Calculated properties

When the Hf-Sc-Ru compound HfScRu (space group No. 47) (+0.75% uniaxial strain along [010]) is calculated with r2SCAN, the volume per atom is 19 Å³ per atom. When VWB2 (vanadium tungsten boride) (space group No. 38) is calculated with PET-OMat-S (machine-learned potential), the volume per atom is 10 Å³ per atom. We ran PBEsol on TiMoRu2 (space group P4/mmm) (+1.6% biaxial strain in the (100) plane) and found that its volume per atom is 15 Å³ per atom. We ran SevenNet-0+D3(BJ) (machine-learned potential) on cinnabar (HgS) (space group P3221) (+0.75% biaxial strain in the (11-20) plane) and found that its volume per atom is 24 Å³ per atom. When unstrained HgS (P3221) is measured, the volume is 23.55 Å³/atom (diffraction). When Ge6Se5Te (space group No. 12) (-0.5% uniaxial strain along [010]) is calculated with MACE-MPA-0 (machine-learned potential), the volume per atom is 24 Å³ per atom. When TcPt3O6 (space group Cmmm) (+1.5% biaxial strain in the (010) plane) is calculated with vdW-DF3-opt1, the volume per atom is 11 Å³ per atom. When the Ti-Pd compound Ti3Pd5 (space group No. 123) (+1.2% uniaxial strain along [100]) is calculated with PBEsol, the volume per atom is 15 Å³ per atom. We ran PET-MAD-S 1.6 (machine-learned potential) on the Ta-Nb compound Ta2Nb5 (space group No. 139) and found that its volume per atom is 18 Å³ per atom. We ran PBEsol on KUCuS3 (potassium uranium copper sulfide) (space group No. 63) and found that its volume per atom is 23 Å³ per atom. In experiments on KUCuS3 (Cmcm), the volume is 23.66 Å³/atom (293 K, diffraction). When AcRuCoO6 (actinium ruthenium cobalt oxide) (space group No. 149) (-3% biaxial strain in the (10-10) plane) is calculated with PET-OMat-S (machine-learned potential), the volume per atom is 13 Å³ per atom. We ran SCC-DFTB (tight binding) on lonsdaleite Si (-1.2% biaxial strain in the (11-20) plane) and found that its volume per atom is 20 Å³ per atom. In experiments on unstrained Si (Fd-3m), the volume is 20.02 Å³/atom (diffraction). When FrLiHgS2 (francium lithium mercury sulfide) (space group No. 119) is calculated with HSE06, the volume per atom is 27 Å³ per atom.